DFT results

formula	space group	system	functional	remark	heat of formation [eV/atom]	lab value
Er3Mn3Co8B4	P6/mmm	-	GGA-PBE	-	-0.31	-
ScYAl2O6	R32	-	MACE-MPA-0 (machine-learned potential)	-	-3.36	-
Hf2ZrTiSi4	Pm	-	PET-OMAD-S (machine-learned potential)	-	-0.91	-
TaVSe2S2	-	nanosheet	GGA-PBEsol	-	-0.87	-
HfZrTi2O8	I-4m2	-	GGA-PBEsol	-	-3.24	-
ZrMoN2	P-3m1	-	GGA-PBE	-	-0.84	-
Sc3Al5N8	Pm	-	GGA-PBE	doubtful: it includes the strain energy of another functional's geometry	-1.42	-
Fe5Pt3Ni2	P2/m	-	MACE-MPA-0 (machine-learned potential)	-	-0.15	-
Nb4Zr2C3	C2/m	-	PET-OMAD-S (machine-learned potential)	-	-0.57	-
TiTaNbN3	C2/m	-	GGA-PBE	doubtful: it includes the strain energy of another functional's geometry	-1.23	-
Mo6SbSe8	R-3	-	PW91	doubtful: it includes the strain energy of another functional's geometry	-0.45	-
ZnSnO2	P4mm	-	DFT-LDA	doubtful: it includes the strain energy of another functional's geometry	-1.33	-
InGaTe2	P-6m2	-	optB88-vdW	-	-0.34	-
Ge5C7	Cm	-	DFT-LDA	doubtful: it includes the strain energy of another functional's geometry	0.84	-
SiC	Pmma	-	r²SCAN+D3(BJ)	doubtful: it includes the strain energy of another functional's geometry	0.53	SiC (F-43m): formation enthalpy = -73.1 kJ/mol (give or take 0.033, at 298 K)
Cs2PbSnCl6	P4/mmm	-	GGA-PBE	-	-1.51	-
K2CuBiI6	Fm-3m	-	revPBE	doubtful: it includes the strain energy of another functional's geometry	-0.86	-
W3MoO12	Pmm2	-	GGA-PBEsol	doubtful: it includes the strain energy of another functional's geometry	-2.18	-
Al4TeSeS2	P3m1	-	PET-OMAD-S+D3(BJ) (machine-learned potential)	-	-0.60	-
HgCd2S2Se	Imm2	-	GGA-PBEsol	-	-0.46	-
NbNiAl2	I-4m2	-	r²SCAN	-	-0.28	-
YNi5	P6/mmm	-	GGA-PBE	-	-0.33	formation enthalpy = -204.6 kJ/mol (298 K, experimental value quoted from Pasturel et al.)
Ba2RuTaO6	P4/mmm	-	GGA-PBEsol	-	-2.54	-
Bi2SbTe3	P-3m1	-	DFT-LDA	-	-0.05	-